First-principles data

According to PET-OMat-S (machine-learned potential), In2B2P3Sb (Amm2) (remark: doubtful: it relaxed to a cell whose proportions differ from the given one's by over 8%) has a volume of 19.9 Å³ per atom.
At the PBE level, AuTe2Cl (Cmcm) (at 1.5 GPa) shows a volume of 27.0 Å³ per atom. In the lab, AuTe2Cl (Cmcm) at ambient pressure shows a volume of 26.16 Å³/atom (diffraction).
At the PET-MAD-S 1.6 (machine-learned potential) level, Ga2AlAs3 (Imm2) shows a volume of 22.9 Å³ per atom.
According to PBEsol, Pd3Ni4 (R3m) (spin-polarized, FM) has a volume of 12.4 Å³ per atom.